pseudobrookite TiSc2O5 (001), film 20.0 angstroms in thickness by HSE06 -> calculated energy gap 4.96 eV
Sr2ScRuO6 (C2/m) by HSE06 (remark: not the ground state) -> calculated largest eigenvalue gap in the neighborhood of the Fermi level 1.930 eV, calculated E_LUMO − E_HOMO 1.930 eV, max. atomic spin moment m_s 1.853 μ_B; vs observed: Sr2ScRuO6 (P21/c): ordered moment 1.97 μB (for Ru, 3 K, neutron powder diffraction)
BiAgSTe (P4/nmm, no. 129) by HSE06 -> calculated energy gap 0.00 eV
Zr2Si2TeSe (P4mm, no. 99) by r²SCAN+rVV10 -> cell volume per atom 20.5 Å³ per atom
Sn2NbSe3S3 (Cm, no. 8) by r²SCAN-L (remark: doubtful: it includes the strain energy of another functional's geometry) -> ΔH_mix relative to NbSn2S6 (C2/m) and NbSn2Se6 (C2/m) -9.748 meV/atom
Nb3Ti2N5 (110) (I4/mmm, no. 139), film 8.6 angstroms in thickness by HSEsol (remark: doubtful: it includes the strain energy of another functional's geometry) -> surface energy σ 1.50 J/m^2
Fe2CoNi (R3m), (11-20) surface, 4.9 Å film by HISS (remark: doubtful: the cells may differ in a second way, such as a distortion that only some of them made, so their differences needn't come from the stated change) -> density of states within about 0.2 eV of the Fermi energy 0.171 states/eV per atom, spin polarization around the Fermi energy 14.38 %
Al3InAs3Sb (Cm, no. 8) by HSE06 -> cell parameter a 7.211 Å, unit-cell parameter b 4.167 Å, lattice constant c 13.73 Å, density 4.366 g/cm3, ⟨d_NN⟩ 2.512 Å, avg. distance from Sb to its 4 NNs 2.621 Å
orthorhombic NiGe (001), film 8.6 angstroms in thickness by LDA -> E_vac − E_F 4.47 eV
Zr5C2N3 (110) (I4/mmm, no. 139), film 6.9 angstroms in thickness by r²SCAN+rVV10 -> density of states within about 0.2 eV of the Fermi energy 0.263 states/eV per atom
NbNiO4 (C2/m, no. 12) by PBEsol -> lowest optical-branch frequency at the BZ center (negative for an imaginary mode) 98.53 1/cm
Y3Ge2 (100) (P4/mbm, no. 127), film 3.8 angstroms in thickness by r2SCAN -> ⟨d_NN⟩ 2.788 Å, z_max − z_min of the slab's atomic positions 2.707 Å, minimum atomic pair distance r_min 2.559 Å
ZrSc3 (11-20) (P-6m2, no. 187), film 8.1 angstroms in thickness by r2SCAN -> ⟨d_NN⟩ 3.072 Å, z_max − z_min of the slab's atomic positions 6.564 Å, minimum atomic pair distance r_min 3.005 Å
O1-NiO2 (P-3m1), Zn substituting for Ni, 16.7% Zn by r²SCAN+rVV10 -> total magnetic moment per cell 2 μ_B, max. atomic spin moment m_s 0.273 μ_B
LiNbO2 (P63/mmc), Se substituting for O, 1 in 16 by r²SCAN+rVV10 -> substitutional energy 5.37 eV
Ir, film, in (0001) orientation,, approximately 13 Å thick, with Ru on the outermost Ir sites by TASK -> calculated energy gap 0.00 eV